Simulation summary

1. AlSiAs (Cm, monoclinic): r2SCAN meta-GGA lattice constant a 6.847 Å, lattice constant b 3.957 Å, lattice constant c 9.778 Å, density 3.259 g/cm³, mean distance to the nearest neighbour 2.417 Å, mean distance from As to its 4 nearest neighbours 2.436 Å
2. YScN2 (Pmmn): r2SCAN meta-GGA volume 13.1 Å³ per atom
3. ordered Ta0.5Nb0.5SiAs (P4mm, tetragonal): r2SCAN+SOC density of states within about 0.2 eV of the Fermi level 0.203 states/eV per atom
4. zinc-blende CdS (F-43m): DFT-LDA theoretical band gap 0.86 eV [expt.: band gap 2.42 eV (sphalerite, 298 K)]
5. Ca2Cu2In (Immm, orthorhombic), on the lattice of Ba2Cu2In: HSE12s theoretical band gap 0.00 eV
6. FePt2Ni (P4/mmm, tetragonal): HSE06 hybrid DFT density of states within about 0.2 eV of the Fermi level 0.258 states/eV per atom, spin polarisation near the Fermi level -28.19 %, largest spin moment on one atom 3.753 μB
7. CaHgO2 (P6_3/mmc, hexagonal): DFT (PBEsol) elastic constant C13 56.52 GPa, elastic constant C33 257.1 GPa, elastic constant C44 4.36 GPa, Poisson's ratio (Hill average) 0.388
8. Sc3Se2S (Immm, orthorhombic), +2% uniaxial strain along [001]: r2SCAN meta-GGA lowest optical phonon at the zone centre (negative if imaginary) 97.43 cm⁻¹
9. ordered In0.5Ga0.25Al0.25P0.75Sb0.25 (Cm, monoclinic), +2% biaxial strain in the (001) plane, other dimensions held: r2SCAN meta-GGA energy relative to the unstrained cell 9.144 meV/atom, mean in-plane stress, positive in tension 2.801 GPa
10. scheelite-type CaMoO4 (I4_1/a, tetragonal): DFT-LDA volume 12.2 Å³ per atom [expt.: volume 12.99 Å³/atom (298 K, diffraction)]
11. Cu2CdSnTe4 (I-42m, tetragonal), +1.6% uniaxial strain along [001], other dimensions held: r2SCAN meta-GGA lowest optical phonon at the zone centre (negative if imaginary) 45.84 cm⁻¹
12. Sc3RhAl3Sn2 (P-62m, hexagonal): DFT-LDA volume 18.7 Å³ per atom
13. Ba2SiGeO6 (P21): r2SCAN meta-GGA (remark: doubtful: this method may have relaxed the cell to another structure than the given one) theoretical smallest direct gap 4.619 eV
14. Cu2CdCl4 (P-42m, tetragonal): r2SCAN+D3(BJ) mean electron mass 0.35 electron masses
15. BaAl2Se2Te2 (Cccm, orthorhombic), +2% uniaxial strain along [100], other dimensions held: DFT (PBEsol) (remark: without LO-TO splitting) top optical phonon 385 cm⁻¹
16. Sr2Ag (Pnnm, orthorhombic), at 4 GPa: PET-OMat-S (machine-learned potential) (remark: without LO-TO splitting) top optical phonon 160 cm⁻¹
17. In5Ga2P5As2 (R3m, rhombohedral), at 2 GPa: HSE06 hybrid DFT change in volume -2.682 %
18. ordered CdSe0.5S0.5 (P-4m2, tetragonal): revM06 energy of mixing from CdS and CdSe in the F-43m structure 4.867 meV/atom
19. bromellite (BeO), -1% biaxial strain in the (10-10) plane: r2SCAN meta-GGA energy relative to the unstrained cell 2.264 meV/atom, mean in-plane stress, positive in tension -5.376 GPa
20. RhCu2Al3 (P-3m1): r2SCAN meta-GGA energy of formation -0.56 eV per atom
21. WRu3Si4 (R3, rhombohedral): r2SCAN meta-GGA density of states within about 0.2 eV of the Fermi level 0.533 states/eV per atom
22. SrPd2Ge2 (I4/mmm, tetragonal): r2SCAN+SOC density of states within about 0.2 eV of the Fermi level 0.522 states/eV per atom
23. 4H-GaSe, +2% uniaxial strain along [11-20]: r2SCAN+D3(BJ) lowest optical phonon at the zone centre (negative if imaginary) 12.01 cm⁻¹
24. 4H-Ag: DFT-LDA volume 16.0 Å³ per atom [expt.: volume 18.04 Å³/atom (diffraction)]
25. Sr2MgBi2 (Cmc2_1, orthorhombic): r2SCAN meta-GGA lattice constant a 4.872 Å, lattice constant b 18.21 Å, lattice constant c 8.107 Å, density 5.703 g/cm³, mean distance to the nearest neighbour 3.118 Å
26. Rb3RhH6 (Fm-3m, cubic), -2.4% uniaxial strain along [110]: r2SCAN meta-GGA static permittivity 7.3
27. LuSc2Co3C6 (C2, monoclinic): MACE-MPA-0 (machine-learned potential) shear modulus (Hill average) 100.8 GPa, Young's modulus (Hill average) 255.5 GPa, highest zone-centre vibration of the computed cell 1248 cm⁻¹, energy of mixing from ScCoC2 and LuCoC2 in the Amm2 structure 9.325 meV/atom, Poisson's ratio (Hill average) 0.267, longitudinal speed of sound in a polycrystal 6.965 km/s
28. SrCaPt3Zn (R3m, rhombohedral), at 15 GPa: PET-OMAD-S (machine-learned potential) volume 16.9 Å³ per atom
29. ordered Mg0.25Hg0.5Zn0.25Te0.25S0.75 (Cm, monoclinic): PET-OMat-S (machine-learned potential) bulk modulus 48 GPa
30. MnCoNiAl (F-43m, cubic): r2SCAN+rVV10 density of states within about 0.2 eV of the Fermi level 0.201 states/eV per atom, mean Fermi velocity 8.046 10⁵ m/s, spin polarisation near the Fermi level 97.30 %, largest spin moment on one atom 3.410 μB
31. CaMg5Se6 (C2/m, monoclinic), -1% biaxial strain in the (100) plane: r2SCAN meta-GGA volume 21.1 Å³ per atom
32. Ta2GaC (R-3m, rhombohedral): DFT (PBEsol) volume 14.2 Å³ per atom